First-principles data

According to PET-OMat-S (machine-learned potential), hexagonal Ba2CuP2Zn (P-6m2, No. 187) has a Hill shear modulus of 31.03 GPa, a polycrystalline Young's modulus (Hill) of 77.98 GPa, an elastic stiffness constant C11 of 98.33 GPa, an elastic stiffness constant C12 of 26.46 GPa, an elastic stiffness constant C13 of 37.62 GPa and an elastic stiffness constant C33 of 80.31 GPa.
At the r2SCAN meta-GGA level, ScNi4Cu (F-43m) (at 4 GPa) shows a lowest zone-center optical phonon frequency (negative if imaginary) of 124.9 1/cm.
According to GGA-PBEsol, wulfenite (MoO4Pb) (external pressure of 3 GPa) has a lowest zone-center optical phonon frequency (negative if imaginary) of 68.42 1/cm, an average lattice thermal conductivity at room temperature of 2.092 W/m·K, a phonon thermal conductivity perpendicular to the c-axis at room temperature of 2.178 W/m·K, a lattice contribution to the c-axis thermal conductivity at room temperature of 1.920 W/m·K and a directionally averaged lattice thermal conductivity at room temperature without isotope scattering of 2.097 W/m·K. When MoO4Pb (I41/a) at ambient pressure is measured, the thermal conductivity is 1.5 W/(m K) (295 K, quoted from Pinnow et al.) and the thermal conductivity is 1.5 W/(m K) (along c).
At the GGA-PBEsol level, tetragonal CoNiPt4 (P4/mmm, No. 123) shows an a of 2.700 Å, a c lattice constant of 11.22 Å, a density ρ of 18.24 g/cm3, an average distance from each atom to its closest neighbor of 2.599 Å, a shortest Co–neighbor distance in the first coordination shell of 2.605 Å and a longest Co bond length in the first coordination shell of 2.700 Å.
According to PET-OMat-S (machine-learned potential), rhombohedral Pb7S2Se2Te3 (R-3m, No. 166) has a compression modulus of 44 GPa.
According to PBEsol+DMFT, cubic AsSiTi6 (Pm-3, No. 200) has a largest screened d-shell local moment in the paramagnetic phase of 0.264 μB, a max. instantaneous d moment of 1.668 μB and a quasiparticle mass renormalisation of 1.261.
According to GGA-PBEsol, orthorhombic Ba4Se3Te (Pmmm, No. 47) has a low-frequency dielectric constant of 14.4.
At the r2SCAN meta-GGA level, orthorhombic Mg2PSb3 (Cmc2_1, No. 36) shows an E_f of -0.10 eV/atom.
At the r2SCAN meta-GGA level, SrPb2Bi (P4/mmm) (-1.6% biaxial strain in the (110) plane) shows a lowest zone-center optical phonon frequency (negative if imaginary) of 11.50 1/cm.
At the DFT-LDA level, hexagonal GeNi3 (P6_3/mmc, No. 194) (+2.4% [1-100] uniaxial strain) (remark: without LO-TO splitting) shows a top zone-centre optical mode of 318 1/cm.
At the HSE06 hybrid DFT level, tetragonal AgBaSn3 (I4mm, No. 107) (constrained to the BaCuSn3 lattice) shows a lowest zone-center optical phonon frequency (negative if imaginary) of 56.85 1/cm.
At the r2SCAN meta-GGA level, orthorhombic Ag2NiS4Sn (Fmm2, No. 42) shows a DOS within ~0.4 eV of EF of 0.218 states/eV per atom, a maximum zone-centre phonon frequency ω_max of the modelled cell of 330.5 1/cm and a maximum site-projected spin moment of 1.369 μB.
According to HISS+SOC, Pt2CuIn (Pmmm) has a computed band-gap energy of 0.00 eV.
At the GGA-PBEsol level, monoclinic Ag2GeS3 (Cc, No. 9) shows an elastic Debye temperature θD of 221.5 K.
According to DFT-LDA, BaPtO3 (Cmcm) has an average volume per atom of 13.2 Å^3/atom.
At the DFT-LDA level, monoclinic O8SnSr4Ti (C2/m, No. 12) (remark: doubtful: it includes the strain energy of another functional's geometry) shows an E_f of -3.14 eV/atom.
At the r2SCAN meta-GGA level, scheelite-type ScVO4 (I41/a) (+0.75% biaxial strain in the (001) plane) shows a perpendicular strain ε⊥ along the (001) normal of -0.694 %.
According to r2SCAN meta-GGA, orthorhombic O8Ru3Ti (Immm, No. 71) has an average volume per atom of 10.5 Å^3/atom.
According to GGA-PBEsol, tetragonal Ga4InP5 (I-4m2, No. 119) has an elastic stiffness constant C13 of 58.80 GPa, an elastic stiffness constant C33 of 125.9 GPa, an elastic stiffness constant C44 of 59.69 GPa, a Poisson's ratio (Voigt–Reuss–Hill average) of 0.255, a HV (empirical estimate) of 7.138 GPa and a polycrystalline longitudinal sound velocity of 5.769 km/s.
At the HSE06 hybrid DFT level, orthorhombic Ba2MgSb2 (Cmc2_1, No. 36) (constrained to the Ba2MgBi2 lattice) shows a computed band-gap energy of 1.29 eV.
According to GAM, cubic CuMgPdSi (F-43m, No. 216) has an average volume per atom of 13.6 Å^3/atom.
According to GGA-PBEsol, NbPd4 (I4/m) has an elastic stiffness constant C33 of 289.8 GPa, an elastic stiffness constant C44 of 113.0 GPa, a Poisson's ratio (Voigt–Reuss–Hill average) of 0.337, a polycrystalline longitudinal sound velocity of 5.301 km/s, a transverse acoustic velocity vT in polycrystalline form of 2.626 km/s and an elastic Debye temperature θD of 356.5 K.
At the r2SCAN meta-GGA level, tetragonal GaLa2Si2 (P4/mbm, No. 127) shows an E_f of -0.69 eV/atom.
According to evGW0@PBEsol, orthorhombic AsBa4BiO8 (Cmmm, No. 65) (constrained to the Ba4BiSbO8 lattice) has a computed smallest direct gap of 3.083 eV.